First-principles data

Calculations on C12H32N2S9 (No. 5) with HSE06+D3(BJ) yield an E_f of -0.17 eV atom⁻¹. With r²SCAN, we obtain for ordered Sc0.6Ga0.4N (No. 119) an E_f of -1.34 eV atom⁻¹. Calculations on Na2CaGe (Fm-3m) with HSE06 yield a calculated min. direct gap of 0.226 eV, a second-order elastic constant C11 of 24.90 GPa, a second-order elastic constant C12 of 27.54 GPa and a second-order elastic constant C44 of 32.97 GPa. With PBEsol+D3(BJ), we obtain for LaLuAu2O6 (No. 155) (remark: doubtful: it includes the strain energy of another functional's geometry) an E_f of -1.56 eV atom⁻¹. With v2-sregTM, we obtain for Mn3AlTe6 (No. 6) a net magnetization of 0.99 μ_B/atom. Calculations on Rb3K2LiP2 (R-3m) with GGA-PBEsol (remark: doubtful) yield an εs of 17.4. Calculations on Al4InP2Sb3 (Imm2) (+0.75% uniaxial strain along [001]) with HSE06 yield an atomic volume of 26.5 A^3/atom. In experiments on NaHg (Cmcm) at ambient pressure, the volume is 25.26 Å³/atom (diffraction). Calculations on NaHg (No. 166) (external pressure of 4 GPa) with r²SCAN yield an atomic volume of 22.9 A^3/atom. With HSE06, we obtain for Y3GaO6 (No. 36) (external pressure of 10 GPa) an absorption edge at α = 10 μm⁻¹ of 6.459 eV, a reflectance R at λ = 589 nm of 9.943 %, a n(589 nm) of 1.921, a k (589 nm) of 0.000, a n(193 nm) of 2.387 and a k (193 nm) of 0.139. With HSE06, we obtain for Al3PAsSb (P3m1) (on the lattice of Ga3PAsSb) a calculated Eg of 1.01 eV. With PBEsol+DMFT, we obtain for NbMoW5 (No. 8) (under biaxial strain of -1.5% in the (001) plane) a largest local d moment surviving at long times in the paramagnet of 0.000 μB, a max. instantaneous d moment of 1.714 μB and a mass enhancement m*/m of 1.024. With r²SCAN, we obtain for Cs2CrClBr5 (No. 107) (ferromagnetic order) an atomic volume of 33.3 A^3/atom. Calculations on ordered In0.25Ga0.75TlSe2 (No. 156) (under biaxial strain of +0.5% in the (0001) plane) with optPBE-vdW yield an energy relative to the unstrained structure of 0.251 meV atom⁻¹ and an average in-plane normal stress (+ tensile, − compressive) of 0.310 GPa. With SCAN, we obtain for NbV2C (No. 63) (remark: doubtful: it includes the strain energy of another functional's geometry) an E_f of -0.43 eV atom⁻¹. Calculations on MnWCr4 (No. 51) with r²SCAN yield a density of states within about 0.4 eV of the Fermi energy of 0.775 states/eV per atom, a spin polarization P close to the Fermi level of -1.65 % and a max. atomic spin moment ms of 3.337 μB. With HSE06+D3, we obtain for HgN3 (No. 14) (external pressure of 0.5 GPa) an atomic volume of 16.8 A^3/atom. Calculations on CoCu3 (No. 63) (UUDD spin arrangement) with GGA-PBEsol yield a density of states within about 0.4 eV of the Fermi energy of 0.930 states/eV per atom, a max. atomic spin moment ms of 1.284 μB and an energy referenced to the solution from a parallel initial spin alignment of 118.5 meV per Co atom. With GGA-PBEsol, we obtain for Co2Sn3 (No. 194) a density of states within about 0.2 eV of the Fermi energy of 0.739 states/eV per atom. With r²SCAN, we obtain for RbInBiH (No. 156) (with the lattice vectors of RbGaBiH) a mean NN distance of 2.295 Å and an average first-shell bond length around the In site of 1.809 Å. With mTASK, we obtain for BaNiBiO6 (No. 149) a net magnetization of 0.11 μ_B/atom. Calculations on Cd2Be3Se5 (No. 119) with r²SCAN yield a direction-averaged hole mass mh (harmonic mean) of 0.373 mₑ. With LAK, we obtain for CsCdH3 (No. 221) an E_f of -0.12 eV atom⁻¹. Calculations on CeNiSi (No. 109) with GGA-PBEsol yield an atomic volume of 18.2 A^3/atom. Calculations on ordered Mo0.25W0.75Te2 (No. 44) (under biaxial strain of +2% in the (010) plane) with rev-vdW-DF2 yield an atomic volume of 26.2 A^3/atom.